compound & symmetry & case & method & remark & calculated energy gap [eV] & experimental value \\
\hline
(010) Ge$_{2}$Sc$_{2}$SeTe$_{4}$ surface & Cm & 8.6-Å-thick slab & hybrid DFT (HSE06) & - & 1.6 & - \\
rhombohedral MoS$_{2}$ & - & ultrathin sheet, 3-layer slab & non-SCC DFTB+LJ (tight binding) & - & 1.7 & - \\
Ag$_{2}$FeNi$_{3}$O$_{8}$ & R$\bar{3}$m & - & DFT-PBE & doubtful & 0.0 & - \\
Au$_{3}$NbSe$_{4}$ & P$\bar{4}$3m & - & HSEsol & - & 1.2 & - \\
(110) LiAg$_{2}$Cd surface & Fm$\bar{3}$m & 9.1-Å-thick slab & r²SCAN+D4 & - & 0.0 & - \\
(11$\bar{2}$0) CdBe$_{4}$S$_{3}$Se$_{2}$ surface & R3m & 3.6-Å-thick slab & hybrid DFT (HSE06) & - & 4.2 & - \\
CdI2-type PtO$_{2}$ & - & ultrathin sheet, 2-layer slab & HSE06@PBE & - & 3.0 & PtO2 (P-3m1): band gap = 1.3 eV (film, optical) \\
W$_{2}$Pt$_{3}$Au$_{3}$ & P4mm & - & DFT-PBEsol & - & 0.0 & - \\
InS & P$\bar{6}$m2 & ultrathin sheet, 4-layer slab & PBE0@PBE & - & 2.4 & bulk InS (β, orthorhombic, Pnnm): band gap = 2.07 eV (indirect) \\
CuPt-type InAlP$_{2}$ & - & - & hybrid DFT (HSE06) & - & 2.1 & Al0.5In0.5P (alloy, F-43m): smallest direct gap = 2.61 eV (film, 6e+17 carriers per cm³, p-type cladding layer in laser structure, photoreflectance) \\
(010) In$_{3}$Ga$_{2}$P$_{3}$As$_{2}$ surface & Cm & 8.3-Å-thick slab & HSE06@PBE & - & 1.8 & - \\
ZrSnS$_{4}$ & P2/m & ultrathin sheet, layer count 1 & HSE03 & - & 0.9 & - \\